DFT results

compound  symmetry  method  result  experiment
LiLaTiO4  P4/nmm  HSE06  computed lowest direct bandgap 4.16 eV; computed energy gap including spin-orbit interaction 4.05 eV; crystal density 5.01 g/cc; E_compound − E_competing phases 25 meV/atom  -
trigonal InSiO3  No. 162  HSE06  computed lowest direct bandgap 4.37 eV; crystal density 4.77 g/cc; E_compound − E_competing phases 65 meV/atom  -
rhombohedral ZnInGaO4  No. 160  HSE06  computed lowest direct bandgap 3.05 eV  ZnInGaO4 (R-3m): band gap = 3.5 eV (single crystal)
La2ZrO5  Pnma  HSE06  computed lowest direct bandgap 5.64 eV  -
chalcopyrite-type ZnSiP2  -  HSE06  computed lowest direct bandgap 1.96 eV  smallest direct gap = 2.96 eV (300 K, electroreflectance)
triclinic WO3  P-1  HSE06  computed lowest direct bandgap 3.18 eV; computed energy gap including spin-orbit interaction 3.16 eV  band gap = 2.6 eV (δ (triclinic), before transition to ε phase near -40 C), band gap = 2.75 eV (triclinic delta)
orthorhombic GdBiS3  No. 62  r2SCAN  computed lowest direct bandgap 2.12 eV  -
triclinic Pb2AuI7  No. 2  HSE06  computed lowest direct bandgap 1.52 eV  -
beta-SnSe  Cmcm  HSE06  computed lowest direct bandgap 0.72 eV  SnSe (orthorhombic layered, Pnma): smallest direct gap = 1.06 eV (single crystal, 300 K, spectroscopic ellipsometry)
cubic InAl3P4  No. 215  HSE06  computed lowest direct bandgap 2.40 eV; computed energy gap including spin-orbit interaction 2.36 eV; crystal density 3.06 g/cc; E_compound − E_competing phases 13 meV/atom  -
KTlCO3  C2/c  HSE06  computed lowest direct bandgap 4.64 eV; computed energy gap including spin-orbit interaction 4.31 eV  -
perovskite SrTaO2N  No. 140  HSE06  computed lowest direct bandgap 2.05 eV; computed energy gap including spin-orbit interaction 1.93 eV  band gap = 2.1 eV, optical gap = 2.1 eV (powder, diffuse reflectance onset)
orthorhombic BaTi4O9  No. 59  HSE06  computed lowest direct bandgap 4.71 eV; computed energy gap including spin-orbit interaction 4.45 eV  band gap = 3.7 eV
monoclinic Bi3AsSe3  No. 11  HSE06  computed lowest direct bandgap 0.71 eV  -
trigonal Na2CdS2  No. 156  HSE06  computed lowest direct bandgap 2.01 eV  -
trigonal Sr3Ga3NbSi2O14  No. 150  HSE06  computed lowest direct bandgap 5.43 eV; computed energy gap including spin-orbit interaction 5.34 eV  -
monoclinic Ca2YNbO6  No. 14  HSE06  computed lowest direct bandgap 5.11 eV  -
melilite-type Gd2Be2GeO7  -  HSE06  computed lowest direct bandgap 6.31 eV; computed energy gap including spin-orbit interaction 6.17 eV  -
rhombohedral Mg3Nb4O12F2  No. 166  HSE06  computed lowest direct bandgap 4.47 eV; computed energy gap including spin-orbit interaction 4.01 eV  -
tetragonal Be2TeSe  No. 122  HSE06+D3  computed lowest direct bandgap 2.82 eV; computed energy gap including spin-orbit interaction 2.60 eV; crystal density 4.99 g/cc; E_compound − E_competing phases 25 meV/atom  -
monoclinic Sc2GeTe4  No. 12  HSE06  computed lowest direct bandgap 1.58 eV; computed energy gap including spin-orbit interaction 1.23 eV  -
cubic (NH4)2PtCl6  No. 225  HSE06  computed lowest direct bandgap 3.02 eV; computed energy gap including spin-orbit interaction 2.91 eV  -
cubic double perovskite Ba2ZnWO6  -  HSE06  computed lowest direct bandgap 4.64 eV; computed energy gap including spin-orbit interaction 4.55 eV; crystal density 7.68 g/cc; E_compound − E_competing phases -4 meV/atom  -
monoclinic LiMnO2  -  HSE06  computed lowest direct bandgap 3.73 eV  -